When AgFeO2 (space group I-42d, No. 122) is calculated with DFT (r2SCAN) (remark: without LO-TO splitting), the highest zone-center phonon is 679 cm⁻¹. Experiment gives AgFeO2 (3R delafossite, R-3m) a highest zone-centre phonon of 645 cm⁻¹ (single crystal, 300 K, Raman spectroscopy). When Rb2GeF2Cl4 (space group C2/m, No. 12) is calculated with PET-MAD-S 1.6 (machine-learned potential), the formation energy is -2.1 eV per atom. When B3P2Sb (space group P3m1) is calculated with DFT (LDA) (remark: doubtful: it includes the strain energy of another functional's geometry), the formation energy is 0.0 eV per atom. When SrCu3S2O2 (space group Amm2, No. 38) is calculated with TM, the density of states within about 0.4 eV of the Fermi level is 0.334 states/eV per atom.